Computed values

## FePt3B2 (Fmm2)
DFT-PBE results
cell volume per atom: 12 Å^3/atom

## TiNi (P-6m2)
SevenNet-l3i5 (machine-learned potential) results
remark: doubtful: it relaxed to a cell whose proportions differ from the given one's by over 8%
cell volume per atom: 14 Å^3/atom
observed: TiNi (P21/m): volume 13.68 Å³/atom (diffraction)

## PdCo<sub>2</sub>NiSi<sub>8</sub> (C2/m)
GFN1-xTB (tight binding) results
cell volume per atom: 15 Å^3/atom

## MgPbF6 (P4/mmm), at 1.5 GPa
DFT (r2SCAN) results
cell volume per atom: 17 Å^3/atom
observed: MgPbF6 (R-3) at ambient pressure: volume 13.88 Å³/atom (diffraction)